Experiment gives SnSe (Pnma) a smallest direct gap of 1.07 eV (orthorhombic (GeS-type, Pnma), single crystal, 20 K, photoreflectance). LDA predicts that alpha-tin selenide (Pnma) has a calculated smallest direct gap of 0.521 eV.
PBEsol0 predicts that Ca1 O6 Pb1 Ti2 (Pmm2) has a calculated smallest direct gap of 4.720 eV.